| formula | symmetry | system | method | result | experiment |
|---|---|---|---|---|---|
| As2Pd2Sr | #139 | - | r²SCAN | lattice constant a 4.395 Å; lattice constant c 10.32 Å; density 7.502 g/cm³; mean distance to the nearest neighbour 2.716 Å; shortest distance between two atoms 2.554 Å | a = 4.376, c = 10.167 Å (ThCr2Si2-type, collapsed tetragonal, powder XRD) |
| (11-20)-oriented CMgPbSe surface | #160 | 3.9 Å slab | PBEsol | calculated band gap 0.59 eV | - |
| Mo2SSe3 | #156 | - | HSE06 | calculated widest gap near the Fermi level 1.184 eV; calculated gap between filled and empty levels 1.184 eV | - |
| P2TaV | #44 | - | PET-OMat-S (machine-learned potential) | bulk modulus 177 GPa | - |